Computed values

tetragonal Mg2Ca6CN (#123), at 2 gigapascals
functional: hybrid DFT (HSE06)
cell volume per atom: 25.3 Å3/atom

orthorhombic selenium dioxide (#26), at 4 gigapascals
functional: r²SCAN+D3(BJ)
cell volume per atom: 12.6 Å3/atom
experimental value: SeO2 (P42/mbc) at ambient pressure: volume 14.58 Å³/atom (139 K, diffraction)

Zr3TiC2Ge2 (P3m1)
functional: DFT (PBEsol)
cell volume per atom: 15.4 Å3/atom

tetragonal Ni2VZrGe4 (#99)
functional: DFT (r2SCAN)
cell volume per atom: 14.9 Å3/atom

trigonal ZrPt3TeSe7 (#156)
functional: r²SCAN+D3(BJ)
cell volume per atom: 22.8 Å3/atom

rhombohedral In3Co4Mn (#166), under biaxial strain of +1% in the (0001) plane
functional: DFT (PBEsol)
cell volume per atom: 13.9 Å3/atom

NbTa2Ge2Si4 (Fmm2)
functional: PET-OMAD-S (machine-learned potential)
cell volume per atom: 14.9 Å3/atom

tetragonal Pt5ScP (#123)
functional: hybrid DFT (HSE06)
cell volume per atom: 15.4 Å3/atom

Mg7S5SeTe (R3m)
functional: MACE-MPA-0 (machine-learned potential)
cell volume per atom: 19.3 Å3/atom

orthorhombic Au3Zr (#59), under biaxial strain of +1.5% in the (010) plane
functional: hybrid DFT (HSE06)
cell volume per atom: 18.4 Å3/atom

wurtzite BeO (P63mc)
functional: r²SCAN+rVV10
cell volume per atom: 6.9 Å3/atom
experimental value: volume 6.90 Å³/atom (diffraction)

L12 GaFe3
functional: optPBE-vdW
cell volume per atom: 12.3 Å3/atom
experimental value: volume 12.45 Å³/atom (diffraction)

AgCuAlInSe4 (I-4)
functional: DFT (r2SCAN)
cell volume per atom: 24.5 Å3/atom

monoclinic Au2Rb2SeS5 (#5)
functional: BLYP
cell volume per atom: 31.6 Å3/atom

rhombohedral Al2Au2Cd2Sr (#166)
functional: PET-OMat-S (machine-learned potential)
cell volume per atom: 23.1 Å3/atom

rhombohedral Ge5SSe3Te (#160), R3m atomic arrangement with 7% mixed pairs
functional: SevenNet-l3i5 (machine-learned potential)
cell volume per atom: 24.5 Å3/atom

tetragonal AuCuK2Cl6 (#139)
functional: DFT (LDA)
cell volume per atom: 23.1 Å3/atom

monoclinic Co2RuFeY4 (#6), under biaxial strain of -0.75% in the (010) plane
functional: MACE-MPA-0 (machine-learned potential)
cell volume per atom: 21.1 Å3/atom

orthorhombic Sn2Si4C3Ge3 (#25), under biaxial strain of -2% in the (010) plane
functional: DFT (PBEsol)
cell volume per atom: 16.7 Å3/atom

rhombohedral Al6C3N2 (#166)
functional: hybrid DFT (HSE06)
cell volume per atom: 11.2 Å3/atom
experimental value: volume 11.08 Å³/atom (diffraction)

monoclinic Sn3Ge5S8 (#8), Cm atomic arrangement with 12% mixed pairs
functional: DFT (PBEsol)
cell volume per atom: 20.9 Å3/atom

Ni8AuInSn2 (P3m1), at 16 GPa
functional: DFT (PBEsol)
cell volume per atom: 12.3 Å3/atom

trigonal In3Sc9N2 (#164)
functional: DFT (PBEsol)
cell volume per atom: 18.7 Å3/atom

trigonal HgCdBeSe3 (#156), under biaxial strain of -0.5% in the (0001) plane
functional: DFT (r2SCAN)
cell volume per atom: 24.9 Å3/atom

cubic InCo7 (#225), at 7.5 gigapascals
functional: DFT (PBEsol)
cell volume per atom: 11.1 Å3/atom

monoclinic BaAs2O6 (#15), -1.5% [001] uniaxial strain
functional: SevenNet-0+D3(BJ) (machine-learned potential)
cell volume per atom: 14.3 Å3/atom

Hf3Ta4TiSi4 (Amm2), +2% biaxial strain in the (001) plane
functional: DFT (r2SCAN)
cell volume per atom: 17.3 Å3/atom

orthorhombic AlIn2AsSb2 (#22)
functional: MACE-MPA-0 (machine-learned potential)
cell volume per atom: 25.2 Å3/atom

antiperovskite Ba3SnO (Pm-3m), +2.4% biaxial strain in the (110) plane
functional: DFT (r2SCAN)
cell volume per atom: 33.8 Å3/atom
experimental value: unstrained Ba3SnO (Pm-3m): volume 32.34 Å³/atom (diffraction)

trigonal Zn3Cd2MgTe6 (#156)
functional: SevenNet-l3i5 (machine-learned potential)
cell volume per atom: 32.7 Å3/atom

trigonal Ba3OS2 (#164), P-3m1 atomic arrangement with 17% mixed pairs
functional: DFT (PBEsol)
cell volume per atom: 27.5 Å3/atom

monoclinic SbIn3S4Te2 (#8)
functional: DFT (r2SCAN)
cell volume per atom: 32.8 Å3/atom